Calculated properties

Ga4P3As [Amm2]; GGA-PBE (remark: without LO-TO splitting); top optical phonon: 349 cm-1
Ta2CAl [R-3m]; PET-MAD-S 1.6 (machine-learned potential); shear modulus (Hill average): 102.7 GPa; Young's modulus (Hill average): 253.1 GPa; elastic constant C11: 314.5 GPa; elastic constant C12: 89.41 GPa; elastic constant C13: 95.96 GPa; elastic constant C33: 236.6 GPa; vs experiment: Ta2CAl (P63/mmc): shear modulus = 121 GPa (polycrystal, experiment), Young's modulus = 292 GPa (polycrystal, experiment)
Pt2GeSi [Pmc21], biaxial ε∥ = -3%, (001) plane; r²SCAN; volume: 15.4 Å³/atom
h-BN, biaxial ε∥ = -1%, (0001) plane; LDA; energy relative to the unstrained cell: 6.627 meV/atom; mean in-plane stress, positive in tension: -12.07 GPa
Zr2SSe3 [P-3m1]; HSE06@PBE; calculated band gap: 0.95 eV
CoNi4Si10 [I4/m]; LDA; lowest optical phonon at the zone centre (negative if imaginary): 186.0 cm⁻¹
In4AlP2Sb3 [R3m], biaxial ε∥ = +0.75%, (0001) plane; GGA-PBEsol; strain normal to the (0001) plane: -0.458 %
TiCr2Ta3C6 [P3]; SevenNet-0 (machine-learned potential); energy of formation: -0.04 eV/atom